[PBEsol] V2CSi in R-3m, (11-20) face, 7.2 Å slab: electronic DOS in a window of about ±0.2 eV centered on the Fermi energy = 0.924 states/eV per atom
[r2SCAN] Sn2GeSiO8 in C2/m: cell volume per atom = 10.3 Å^3/atom
[r²SCAN+rVV10] W4S3O5 in Cm, nanosheet, number of layers: 2 (remark: doubtful): ionization potential = 4.92 eV
[PBE+D3(BJ)] FeCoO4 in P2/m, nanosheet, 1L nanosheet: total magnetic moment per atom = 0.50 Bohr magnetons per atom
[BLYP] GaAl2N3 in Imm2, (010) face, 14.1 Å slab: computed bandgap energy = 2.34 eV [experiment: GaAl2N3 (alloy, P63mc): band gap 4.87 eV (film, optical transmittance and reflectance)]
[LDA] Pb3STe2 in I4/mmm, (100) face, 4.5 Å slab (remark: doubtful: it includes the strain energy of another functional's geometry): surface energy = 0.34 J m⁻²
[r²SCAN+D3(BJ)] gamma-GaSe: hole effective mass mh* harmonically averaged over directions = 0.313 m_0 [experiment: GaSe (phase not stated): hole mass 0.5 m_e (density-of-states, approximate value, p-type, Hall constant)]
[LAK] NbW3Se8 in Pmm2: electronic DOS in a window of about ±0.4 eV centered on the Fermi energy = 0.231 states/eV per atom
[PBEsol+D3(BJ)] MgZnO2 in P4/mmm: maximum zone-centre vibrational frequency of the computational cell = 516.5 cm⁻¹, mixing enthalpy with respect to Fm-3m MgO and Fm-3m ZnO = -7.325 meV atom⁻¹
[PBEsol] Ti3Ta2Nb3C4 in P3m1: lattice parameter a = 3.069 Å, cell length c = 19.59 Å
[PBEsol] Cu3MgCd2P4 in P-42m: computed bandgap energy = 0.00 eV
[PBE] α-SnSe in Pnma, nanosheet, number of layers: 2: EA = 3.47 eV [experiment: SnSe (orthorhombic (GeS-type, Pnma)): electron affinity 4.03 eV ((100) face, photoemission plus optical absorption)]